DFT results

formula  symmetry  case  lab value  method  remark  result
monoclinic hafnia  -  -1.5% equibiaxial strain in (100)  -  PBE  doubtful  shortest Hf–neighbor distance in the first coordination shell 2.053 Å
AlHO$_2$  -  freestanding sheet  -  PET-OMAD-S (machine-learned potential)  -  softest optical mode frequency at q = 0 (negative if unstable) 135.6 cm^-1
CrSBr  Pmmn  spins alternating (110) planes  CrSBr (orthorhombic FeOCl-type, Pmmn): ordered moment = 3.09 μB (for Cr, 1.8 K, neutron powder diffraction)  rev-vdW-DF2  -  maximum local spin moment 2.747 Bohr magnetons; E − E(FM start) 45.61 meV per Cr atom
Ca3AsBr3  Pm-3m  -  -  PBEsol  -  total (electronic + ionic) dielectric constant 11.0
trigonal SiH  P$\bar{3}$m1, trigonal  -3% equibiaxial strain in (0001)  -  PET-MAD-S 1.6+D3(BJ) (machine-learned potential)  -  strain energy 12.49 meV atom⁻¹; mean biaxial stress (tension positive) -4.099 GPa
monoclinic YNbO$_4$ (yttrium niobate)  P2/c, monoclinic  -2% equibiaxial strain in (010)  -  PBEsol  -  softest optical mode frequency at q = 0 (negative if unstable) 144.2 cm^-1; average high-frequency dielectric constant 5.001; orientationally averaged refractive index in the long-wavelength limit 2.236
SnSiO4  P21  -  -  PBE  -  effective mass of electrons 0.83 mₑ
rhombohedral ordered Mg$_{0.4}$Cd$_{0.6}$Te  R3m, rhombohedral  uniaxial [0001] strain of -2%  Mg0.4Cd0.6Te (alloy, F-43m): band gap = 2.35 eV (film, 5 K)  r2SCAN  -  calculated energy gap 1.66 eV
cubic ordered Mg$_{0.75}$Cd$_{0.25}$S  P$\bar{4}$3m, cubic  -4.5% biaxial strain in (111), no Poisson relaxation  -  PBEsol  -  average nearest-neighbor distance 2.379 Å; shortest Mg–neighbor distance in the first coordination shell 2.368 Å; longest Mg bond length in the first coordination shell 2.378 Å
tetragonal Ni$_4$Pd$_2$PtFe  P4mm, tetragonal  -  -  EAM (force field)  -  bulk modulus 174 GPa
orthorhombic ordered Hf$_{0.5}$Zr$_{0.5}$Si$_2$  Amm2, orthorhombic  -  -  PBE  -  crystal density 6.371 g/cm3; average nearest-neighbor distance 2.578 Å; cell parameter a 3.666 Å; unit-cell edge length b 3.695 Å; unit-cell parameter c 14.70 Å; mean Zr-site bond distance (CN = 10) 2.815 Å
trigonal ordered MoS$_{1.5}$Se$_{0.5}$  P3m1, trigonal  -  -  PBEsol  -  density of states N(E) averaged over approximately E$_F$ ± 0.2 eV 0.427 states/eV per atom
orthorhombic ordered Sn$_{0.1}$Ge$_{0.9}$  Imm2, orthorhombic  -  -  LDA  -  density of states N(E) averaged over approximately E$_F$ ± 0.2 eV 0.032 states/eV per atom
orthorhombic GaInNSb  Pmm2, orthorhombic  -  -  PET-OMat-S (machine-learned potential)  -  formation energy from the elements 0.10 eV/atom
trigonal InBP$_2$  P$\bar{3}$m1, trigonal  -  -  r2SCAN  -  density of states N(E) averaged over approximately E$_F$ ± 0.2 eV 0.323 states/eV per atom
SiC  F-43m  on the lattice of GeC  unstrained SiC (3C, F-43m): C44 = 251 GPa (Brillouin spectroscopy); unstrained SiC (F-43m): Young's modulus = 450 GPa (polycrystal, CVD, average of commercial grades); unstrained SiC (cubic, F-43m): C11 = 390 GPa, C12 = 142 GPa; unstrained SiC (β, cubic, F-43m): shear modulus = 168.3 GPa  PBEsol+D3  -  Voigt–Reuss–Hill shear modulus 155.0 GPa; Young's modulus (Voigt–Reuss–Hill average) 325.6 GPa; elastic stiffness constant C$_{11}$ 282.1 GPa; elastic stiffness constant C$_{12}$ 40.01 GPa; elastic stiffness constant C$_{44}$ 182.9 GPa
monoclinic NbLiSe$_3$  C2, monoclinic  -  -  r2SCAN  -  crystal density 5.045 g/cm3; average nearest-neighbor distance 2.568 Å
monoclinic CrF$_2$ (chromium difluoride)  P2$_1$/c, monoclinic  +2.4% equibiaxial strain in (100)  -  r2SCAN+rVV10  without LO-TO splitting  maximum zone-center phonon frequency (no LO-TO splitting) 507 cm^-1
rhombohedral GaS (gallium(II) sulfide)  R3m, rhombohedral  uniaxial [0001] strain of +2.4%  GaS (3-layer polytype, R3m): band gap = 2.53 eV (nanostructure, optical)  PBE0@PBE  -  calculated energy gap 3.09 eV
trigonal Mn$_2$Sb$_2$O$_5$  P$\bar{3}$m1, trigonal  -  -  LDA  doubtful  density of states N(E) averaged over approximately E$_F$ ± 0.2 eV 0.112 states/eV per atom; electron spin polarization in an energy window around E$_F$ 73.83 %
SrPbTi2O6  Fm-3m  -  -  SevenNet-l3i5 (machine-learned potential)  -  Voigt–Reuss–Hill shear modulus 93.06 GPa; Young's modulus (Voigt–Reuss–Hill average) 235.4 GPa; elastic stiffness constant C$_{11}$ 291.7 GPa; elastic stiffness constant C$_{12}$ 104.6 GPa; elastic stiffness constant C$_{44}$ 92.73 GPa; VRH Poisson's ratio 0.265
YScAlN3  Cm  +2% uniaxial strain along [010]  -  PBEsol  -  average volume per atom 11.4 Å^3/atom
WCrSiN  Pmm2  on the lattice of WMoSiN  -  PBE  -  average nearest-neighbor distance 2.227 Å; mean Cr-site bond distance (CN = 2) 2.084 Å
monoclinic Nb$_3$AsP$_2$  Cm, monoclinic  Cm-type order, 25% pairs of dissimilar atoms  -  r2SCAN  -  formation energy from the elements -1.00 eV/atom
perovskite potassium magnesium trifluoride  -  +3% equibiaxial strain in (001)  -  WC  -  calculated minimum direct band gap 7.190 eV
ZrNbCN  R3m  +2% biaxial strain in the (0001) plane  -  PET-OMat-S (machine-learned potential)  -  average volume per atom 12.2 Å^3/atom
trigonal GaIn$_2$P$_3$  P3m1, trigonal  -  -  GFN1-xTB (tight binding)  -  elastic stiffness constant C$_{44}$ 26.44 GPa
SnWSe4  P2/m  -  -  rev-vdW-DF2  -  average volume per atom 24.0 Å^3/atom
B2 cesium bromide  -  -  -  optB86b-vdW  -  effective mass of electrons 0.30 mₑ
tetragonal ordered Hf$_{0.25}$Zr$_{0.75}$Se$_2$  P$\bar{4}$m2, tetragonal  -  -  PET-MAD-S 1.6 (machine-learned potential)  -  average volume per atom 24.4 Å^3/atom
Th  Fm-3m  started as I4/mmm  C44 = 47.8 GPa (fcc, single crystal, 300 K, adiabatic), Poisson's ratio = 0.27 (fcc, 298 K), longitudinal speed of sound = 2850 m/s (fcc), transverse speed of sound = 1630 m/s (fcc), Debye temperature = 163 K (0 K, from elastic constants)  LDA  -  elastic stiffness constant C$_{44}$ 70.14 GPa; VRH Poisson's ratio 0.198; v$_L$ (polycrystal) 3.124 km s⁻¹; polycrystalline transverse sound velocity 1.917 km s⁻¹; Debye temperature from elastic constants 203.0 K
Ga4SbAs2P  P-42m  +3% biaxial strain in the (001) plane, other dimensions held  -  PET-OMAD-S (machine-learned potential)  -  strain energy 17.20 meV atom⁻¹; mean biaxial stress (tension positive) 3.694 GPa